DFT results

According to r2SCAN, LiBa2UO4N (Cmme) has an incompressibility of 89 GPa.
At the r2SCAN+U level, BaSr2Y2Cu2PtO10 (Cm) shows an incompressibility of 116 GPa.
At the r2SCAN level, Pd3SnO8 (P2) shows an incompressibility of 210 GPa.
At the r2SCAN+U level, Gd2Mo2O7 (I4_1/a) shows an incompressibility of 194 GPa. Experimentally, Gd2Mo2O7 (Fd-3m) has a bulk modulus of 151.8 GPa (powder, 295 K, synchrotron XRD in a diamond anvil cell).
At the r2SCAN+rVV10 level, NaBa2InTe3 (R3m) shows an incompressibility of 20 GPa.
At the PBEsol level, InWO4 (C2/m) shows an incompressibility of 206 GPa.
According to r2SCAN, BaPd5Sb4 (I-4) has an incompressibility of 70 GPa.
According to PBEsol, YInSn2 (P4/mmm) has an incompressibility of 65 GPa.
According to r2SCAN, CaFeN (P4/mmm) has an incompressibility of 95 GPa.
According to r2SCAN+rVV10, barium iodate (Cc) has an incompressibility of 35 GPa.
At the r2SCAN+D4 level, 3R-copper gallium oxide shows an incompressibility of 179 GPa. In experiments on it, the bulk modulus is 202 GPa (delafossite, powder).
According to PBEsol, Re3Ni (Pm-3m) has an incompressibility of 360 GPa.
According to r2SCAN+U, NiGe2O5 (R3) has an incompressibility of 160 GPa.
According to r2SCAN+rVV10, CuZn2GaS4 (I-4) has an incompressibility of 85 GPa.
At the r2SCAN+rVV10 level, ZnIn2SnAs4 (I-4) shows an incompressibility of 62 GPa.
At the r2SCAN+rVV10 level, Cu2Be13Te14 (P3m1) shows an incompressibility of 62 GPa.